Calculated properties

Crystal & Symmetry & System & Functional & Remark & Result & experiment \\
\hline
tetragonal Mn6RuPtC2 & P4/mmm & - & WC & doubtful & net magnetic moment μ 0.79 μB/atom & - \\
trigonal ordered CdS0.5Se0.5 & P3m1 & under uniaxial strain of +1.5% in the [11-20] direction & PBE0@PBE & - & calculated energy band gap 2.30 eV & - \\
rhombohedral LuAl3O6 & R3 & under uniaxial strain of -0.8% in the [1-100] direction & r²SCAN & doubtful & hole eff. mass (directional harmonic avg.) 2.454 m₀ & - \\
orthorhombic CaPb2Zr3O9 & Amm2 & under uniaxial strain of -1% in the [010] direction & PBEsol & - & a-axis length 12.33 Å; cell length b 5.760 Å; unit-cell edge length c 6.026 Å; density 6.768 g cm⁻³; average nearest-neighbour interatomic distance 2.081 Å; shortest Pb–neighbor distance in the first coordination shell 2.340 Å & - \\
Zr4CdAlC2 & P-6m2 & +0.75% biaxial strain in the (0001) plane & LDA & - & DOS within ~0.2 eV of EF 0.606 states/eV per atom & - \\
monoclinic ordered Hf0.375Zr0.375Ti0.25O2 & C2 & - & LAK & doubtful: it includes the strain energy of another functional's geometry & E_f -3.73 eV/atom & - \\
tetragonal MnIrAl2 & P4/mmm & - & SevenNet-0 (machine-learned potential) & - & E_f -0.65 eV/atom & - \\
tetragonal ordered Ta2.5Nb2.5Si3 & I-4 & under biaxial strain of +1.6% in the (001) plane & AM05 & - & calculated energy band gap 0.00 eV & - \\
monoclinic MnSb2S4 & - & under biaxial strain of -1.5% in the (001) plane & r2SCAN+rVV10 & - & mean atomic volume 23.2 Å3/atom & unstrained MnSb2S4 (Pnma): volume = 22.45 Å³/atom (diffraction) \\
WHfTe4 & - & two-dimensional structure, fixed WMoTe4 cell & PBE & - & average nearest-neighbour interatomic distance 2.775 Å; distance between the outermost atomic planes 4.045 Å; average of the 6 shortest interatomic distances from the Hf site 2.860 Å & - \\
HgBe2SeTe2 & I-4m2 & - & PET-OMAD-S (machine-learned potential) & - & modulus of rigidity (Hill average) 27.25 GPa; aggregate Young's modulus Y (VRH) 70.50 GPa; elastic tensor component C11 95.42 GPa; elastic tensor component C12 27.64 GPa; elastic tensor component C13 44.62 GPa; elastic tensor component C33 88.10 GPa & - \\
hexagonal HfSiC2 & P63mc & - & PBE & - & mean atomic volume 13.3 Å3/atom & - \\